DFT results

Formula & Symmetry & System & Functional & Remark & Result & measured \\
\hline
3C-SiC & F-43m & - & GW (G₀W₀@PBE) & - & computed smallest direct gap 5.606 eV & smallest direct gap = 6.0 eV (3C, 298 K) \\
Pb5C3Ge2 & P3m1, trigonal & at 1 GPa & PET-MAD-S 1.6 (machine-learned potential) & - & volume 23.2 Å³/atom & - \\
Ca4Mg7Zn intermetallic & Amm2, orthorhombic & -1% biaxial strain in the (001) plane & DFT (PBEsol) & - & volume 26.0 Å³/atom & - \\
sodium titanium arsenide (NaTiAs) & P4/nmm, tetragonal & - & DFT (PBEsol) & - & lowest optical phonon at the zone centre (negative if imaginary) 124.6 cm⁻¹ & - \\
yttrium lead tantalum oxide (YPb2TaO6) & P4/mmm, tetragonal & at 12 GPa & revPBE & - & computed smallest direct gap 1.497 eV & - \\
CSiO4 & P-3m1, trigonal & - & BLYP & doubtful: it includes the strain energy of another functional's geometry & formation energy -1.22 eV/atom & - \\
silver copper aluminum sulfide (AgCuAl2S4) & I-4, tetragonal & - & DFT (PBE) & - & computed band gap 1.59 eV & - \\
sodium lanthanum tin oxide (Na2La2Sn3O10) & I4/mmm, tetragonal & - & DFT (PBEsol) & doubtful & hole mass (harmonic mean over directions) 2.486 m_e & - \\
potassium nickel chloride (K2NiCl4) & P4/mmm, tetragonal & - & hybrid DFT (HSE06) & - & computed smallest direct gap 3.487 eV & - \\
Mn3Co4 intermetallic & R-3m, rhombohedral & - & PET-OMat-S (machine-learned potential) & - & formation energy 0.07 eV/atom & - \\
indium telluride (InTe) & F-43m, cubic & - & DFT-LDA & - & volume 40.8 Å³/atom & InTe (Fm-3m): volume = 29.22 Å³/atom (diffraction) \\
nickel tin niobium oxide (NiSnNb2O8) & C2/m, monoclinic & +1% biaxial strain in the (001) plane & DFT (PBE) & - & lattice constant a 8.990 Å; lattice constant b 5.981 Å; lattice constant c 6.353 Å; density 4.778 g/cm³; mean distance to the nearest neighbour 1.885 Å; shortest distance from O to its first shell of neighbours 1.776 Å & - \\
zinc-blende CdTe & F-43m, cubic & +4.5% shear strain between [110] and [001] & DFT-LDA & - & computed band gap 0.56 eV & unstrained CdTe (F-43m): band gap = 1.5 eV (bulk) \\
A15 V3Si & Pm-3n, cubic & - & DFT (r2SCAN) & - & volume 12.8 Å³/atom & volume = 13.15 Å³/atom (diffraction) \\
Ti3Si3N8 & P-6, hexagonal & - & MACE-MPA-0 (machine-learned potential) & - & lowest optical phonon at the zone centre (negative if imaginary) -158.9 cm⁻¹ & - \\
cadmium tin oxide (CdSnO2) & Imma, orthorhombic & - & PBE+D3(BJ) & - & formation energy -1.05 eV/atom & - \\
tungsten vanadium tin sulfide (WVSn2S8) & C2/m, monoclinic & - & MACE-MPA-0 (machine-learned potential) & - & formation energy -0.50 eV/atom & - \\
tetragonal BiOCl & P4/nmm & -1% uniaxial strain along [001] & DFT-LDA & - & volume 17.6 Å³/atom & unstrained BiOCl (P4/nmm): volume = 18.52 Å³/atom (diffraction) \\
barium zirconium lead oxide (Ba2ZrPbO6) & P4/mmm, tetragonal & - & DFT (PBEsol) & - & lowest optical phonon at the zone centre (negative if imaginary) 69.04 cm⁻¹ & - \\
CuRh2O4 & Fd-3m & -0.5% biaxial strain in the (001) plane & DFT (PBEsol) & - & net magnetic moment 0.10 μB/atom & - \\
Fe3Co4Ni intermetallic & Amm2, orthorhombic & - & DFT (PBEsol) & - & volume 10.7 Å³/atom & - \\
InGaS3 & C2/m & +2% biaxial strain in the (100) plane & DFT (PBE) & doubtful & hole mass (harmonic mean over directions) 1.046 m_e & - \\
magnesium titanium cobalt carbide (MgTiCo6C2) & P4/mmm, tetragonal & -2% uniaxial strain along [100] & DFT (PBEsol) & doubtful: the average over energy may be far from the value at the Fermi level itself, and can even change the other way & density of states within about 0.2 eV of the Fermi level 0.444 states/eV per atom & - \\
cesium chromium oxide (Cs4Cr2O5) & C2/c, monoclinic & - & PBE+U & - & lattice constant a 7.782 Å; lattice constant b 18.05 Å; lattice constant c 7.734 Å; β of the conventional cell 104.1 ° & - \\
tungsten molybdenum nitride (W3Mo2N5) & P-6m2, hexagonal & - & PET-MAD-S 1.6 (machine-learned potential) & - & shear modulus (Hill average) 116.5 GPa; Young's modulus (Hill average) 311.2 GPa; elastic constant C11 498.0 GPa; elastic constant C12 195.6 GPa; elastic constant C13 218.7 GPa; elastic constant C33 590.6 GPa & - \\
Zr2S3Se & - & freestanding sheet & DFT (r2SCAN) & - & ionization energy 6.35 eV & - \\
scandium gallium aluminum oxide (Sc2GaAlO6) & Cm, monoclinic & +1.5% uniaxial strain along [100], other dimensions held & SevenNet-0 (machine-learned potential) & - & energy relative to the unstrained cell 1.592 meV/atom; uniaxial stress, positive in tension 2.979 GPa & - \\
Al2SeS & - & sheet, on the lattice of Ga2SeS & DFT (PBEsol) & - & mean distance to the nearest neighbour 2.394 Å; height between the outermost atoms 4.803 Å; mean distance from the Al site to its 4 nearest neighbours 2.441 Å & - \\
barium titanium tin oxide (Ba2TiSnO6) & P4/mmm, tetragonal & - & revTPSS & doubtful & mean electron effective mass 0.66 m_e & - \\
barium lead tin oxide (BaPbSn2O6) & P4/mmm, tetragonal & +1.6% uniaxial strain along [110] & MACE-MPA-0 (machine-learned potential) & - & volume 14.4 Å³/atom & - \\
ZrSi2O6 & C222, orthorhombic & +2.4% biaxial strain in the (001) plane & DFT (r2SCAN) & - & lattice constant a 5.289 Å; lattice constant b 10.15 Å; lattice constant c 5.807 Å; density 2.592 g/cm³; mean distance to the nearest neighbour 1.659 Å; shortest distance from Zr to its first shell of neighbours 1.960 Å & - \\
W2SSe3 & P3m1, trigonal & - & rev-vdW-DF2 & - & mean electron effective mass 0.49 m_e & - \\